First-principles data

C4Fe3Mn (space group Pmm2), lattice parameters set to MnFe3B4 values by DFT-LDA (remark: doubtful: a control may not isolate what it is meant to, or may not be quite as described) → net magnetic moment μ 0.2 Bohr magnetons per atom
Ag3Ni5 (space group Fmmm), uniaxially strained by -3.6% along [100] by DFT-LDA → net magnetic moment μ 0.3 Bohr magnetons per atom
FeIrNb2 (space group P4/mmm) by DFT-LDA (remark: doubtful) → net magnetic moment μ 0.2 Bohr magnetons per atom
DyNaSSe (space group R3m) by TASK → net magnetic moment μ 1.2 Bohr magnetons per atom
Cr3MnSe8 (space group R-3m), -4.5% biaxial strain in the (0001) plane, other dimensions held by r²SCAN-L → net magnetic moment μ 0.8 Bohr magnetons per atom
CoGaGe (space group P4/nmm), +2.4% (001) biaxial strain, out-of-plane dimension fixed by rSCAN → net magnetic moment μ 0.2 Bohr magnetons per atom
Au2U (space group Cmmm), +3% (001) biaxial strain, out-of-plane dimension fixed by DFT-LDA → net magnetic moment μ 0.0 Bohr magnetons per atom
Ni7Ta (space group I4/mmm), lattice parameters set to TaPd7 values by PBEsol+SOC → net magnetic moment μ 0.1 Bohr magnetons per atom
tetracobalt nitride (space group Pm-3m), under an applied pressure of 12 GPa by DFT-LDA → net magnetic moment μ 1.2 Bohr magnetons per atom
KVO2 (space group C2/m) by vdW-DF2 → net magnetic moment μ 0.0 Bohr magnetons per atom
CoIrNb2Pd8 (space group P-4m2) by GGA-PBEsol → net magnetic moment μ 0.2 Bohr magnetons per atom
NpSbTe (space group P4/nmm) by r2SCAN meta-GGA → net magnetic moment μ 1.3 Bohr magnetons per atom
Cl6MnRh (space group C2), parallel spin alignment by DFT-LDA → net magnetic moment μ 0.5 Bohr magnetons per atom
CaGaIrO6Sr (space group Cm), uniaxially strained by -2% along [001] by GGA-PBEsol → net magnetic moment μ 0.2 Bohr magnetons per atom
PuNi2Si2 (space group I4/mmm) by DFT-LDA → net magnetic moment μ 0.0 Bohr magnetons per atom
O12TaV5 (space group C2/m) by GGA-PBEsol → net magnetic moment μ 0.3 Bohr magnetons per atom
Cr3Mn2Mo2Ru (space group Pmmm), under an applied pressure of 6 GPa by WC (remark: doubtful) → net magnetic moment μ 0.4 Bohr magnetons per atom
AlCoCu3Ti3 (space group C222) by GGA-PBEsol → net magnetic moment μ 0.2 Bohr magnetons per atom
TiMnCrO6 (space group P312) by TASK (remark: not the ground state) → net magnetic moment μ 0.6 Bohr magnetons per atom
AuNiPd2 (space group P3m1) by GGA-PBEsol → net magnetic moment μ 0.3 Bohr magnetons per atom
Cl4MgMn (space group P2/m) by HSE06 hybrid DFT → net magnetic moment μ 0.8 Bohr magnetons per atom
HgMnNi6 (space group P4/mmm) by r2SCAN meta-GGA → net magnetic moment μ 0.9 Bohr magnetons per atom
C4Ti3V3 (space group P3m1) by mBEEF → net magnetic moment μ 0.1 Bohr magnetons per atom
MnCr2SiSe6 (space group R3), -1% biaxial strain in the (0001) plane by GGA-PBEsol → net magnetic moment μ 0.9 Bohr magnetons per atom
Mn4N (space group Pm-3m), -1.6% uniaxial strain along [111] by DFT-LDA → net magnetic moment μ 0.3 Bohr magnetons per atom [experiment: unstrained Mn4N (Pm-3m): saturation moment per atom = 0.24 μB]
Ag2Au6Mn (space group C2/m) by MGGAC → net magnetic moment μ 0.5 Bohr magnetons per atom
osmium tetrachloride (space group Cmmm), biaxial ε_∥ = +2%, (001) plane by BEEF-vdW → net magnetic moment μ 0.0 Bohr magnetons per atom
CoGeMn2 (space group F-43m) by PBEsol+SOC (remark: doubtful: the result may owe much to the strain of another method's geometry) → net magnetic moment μ 0.7 Bohr magnetons per atom [experiment: saturation moment per atom = 0.7475 μB (polycrystal, 5 K, SQUID)]
TiCo3 (space group I4/mmm) by r²SCAN+SOC (remark: doubtful) → net magnetic moment μ 0.9 Bohr magnetons per atom
BCFeHf (space group P4/nmm), biaxial ε_∥ = +4.5%, (001) plane by r²SCAN+SOC (remark: not the ground state) → net magnetic moment μ 0.3 Bohr magnetons per atom
NpRh2Ge2 (space group I4/mmm), +1.5% uniaxial strain along [001] by DFT-LDA → net magnetic moment μ 0.8 Bohr magnetons per atom
Al2Co4CrOs (space group R-3m) by GGA-PBEsol → net magnetic moment μ 0.9 Bohr magnetons per atom